Compound, Symmetry, System, Theory, Result, expt.
tetragonal InSc₂YN₄, "P4/mmm, #123", -, r²SCAN, cell parameter a 4.659 Å; length of lattice vector c 4.669 Å; crystal density 5.730 g/cm3; average nearest-neighbor distance 2.329 Å, -
CdI2-type HfS₂, -, -, r²SCAN+D3(BJ), cell parameter a 3.620 Å; length of lattice vector c 5.864 Å; crystal density 6.055 g/cm3; average nearest-neighbor distance 2.534 Å; average nearest-neighbor distance around Hf (CN = 6) 2.534 Å, "a = 3.64, c = 5.84 Å (hexagonal), density = 6.03 g/cm³"
orthorhombic Ga₂AlNAs₂, "Imm2, #44", +2.25% [100] uniaxial strain, r²SCAN, cell parameter a 3.789 Å; b lattice parameter 3.774 Å; length of lattice vector c 15.29 Å; crystal density 5.016 g/cm3; average nearest-neighbor distance 2.231 Å; shortest Al nearest-neighbour distance 2.046 Å, -
orthorhombic Sb₂Se₃, "Pnma, #62", -1% equibiaxial strain in (100), HSE06+D3, cell parameter a 12.20 Å; b lattice parameter 3.924 Å; length of lattice vector c 11.43 Å; crystal density 5.833 g/cm3; average nearest-neighbor distance 2.625 Å; shortest Se nearest-neighbour distance 2.584 Å, "Sb2Se3 (Pnma): a = 11.68 Å (300 K, on the paper's own axes); unstrained Sb2Se3 (orthorhombic, Pnma): density = 5.81 g/cm³ (298 K)"
tetragonal NiHf₂, "I4/mcm, #140", -, r²SCAN, cell parameter a 6.375 Å; length of lattice vector c 5.232 Å; crystal density 12.98 g/cm3; average nearest-neighbor distance 2.683 Å, "a = 6.405, c = 5.252 Å (diffraction)"
tetragonal CoIrGe₄, "P4/mmm, #123", -, r²SCAN, cell parameter a 4.027 Å; length of lattice vector c 5.888 Å; crystal density 9.419 g/cm3; average nearest-neighbor distance 2.454 Å; average nearest-neighbor distance around Co (CN = 8) 2.434 Å, -
rhombohedral InKO₂, "R3m, #160", -, r²SCAN, cell parameter a 3.296 Å; length of lattice vector c 18.68 Å; crystal density 5.271 g/cm3; average nearest-neighbor distance 2.340 Å, -
trigonal SnPb₂S₂Te, "P-3m1, #164", at 4 GPa, r²SCAN, cell parameter a 4.227 Å; length of lattice vector c 10.31 Å; crystal density 7.548 g/cm3; average nearest-neighbor distance 2.943 Å; shortest Sn nearest-neighbour distance 2.878 Å; maximum distance from Sn to its first-shell neighbors 2.878 Å, -